Hf2TaW3 (space group R-3m), (01-15) surface by r²SCAN → E_surf 2.95 J/m2
Be₅Zn₂Hg₃Te₁₀ (space group #82) by r²SCAN → shear modulus G 28 GPa, Young's modulus E 70 GPa
Na2MgB4C4 (space group P2/c) by r²SCAN+rVV10 → crystal density 2.60 g cm⁻³, E_hull (compound itself excluded from the hull) 23 meV/atom, crystal binding energy relative to isolated atoms 5.62 eV atom⁻¹
Ga₃F₈ (space group #9) by r²SCAN → crystal density 4.44 g cm⁻³, E_hull (compound itself excluded from the hull) 16 meV/atom, crystal binding energy relative to isolated atoms 4.17 eV atom⁻¹
Ra₂N (space group #164), (011̄2) face by r²SCAN+D4 → E_surf 0.28 J/m2
Rh7Au5Be10 (space group Amm2) by HSE → calculated E_gap 0.00 eV
Al₄HfC₄ (space group #156) by r²SCAN → net magnetization 0.00 μ_B/atom
Zr₁₃C₈Se₈ (space group #166) by r²SCAN → crystal density 6.24 g cm⁻³, E_hull (compound itself excluded from the hull) 55 meV/atom, crystal binding energy relative to isolated atoms 6.60 eV atom⁻¹, electronic density of states at the Fermi level N(EF) 0.18 per eV per atom
MnNiRh2Ga2 (space group Immm) by r²SCAN → formation energy -0.59 eV atom⁻¹
half-Heusler CoHfSb by r²SCAN+rVV10 → shear modulus G 94 GPa, Young's modulus E 235 GPa [experiment: Young's modulus 192 GPa (sound velocities)]
Ag (space group #164) by LDA → Wulff-shape surface energy Σγ_hkl A_hkl/ΣA_hkl 0.90 J/m2, area fraction of the dominant facet family in the Wulff shape 40 %, flatness of the equilibrium crystal shape 1.7, particle elongation (Gibbs–Wulff construction) 1, Wulff shape sphericity Ψ 0.87, nanoparticle formation energy (size 5 nm) 0.230 eV atom⁻¹ [experiment: Ag (Fm-3m): mean surface energy 1.14 J/m² (crystal-vapour)]
GaInPdYb (space group #62) by r²SCAN → formation energy -0.74 eV atom⁻¹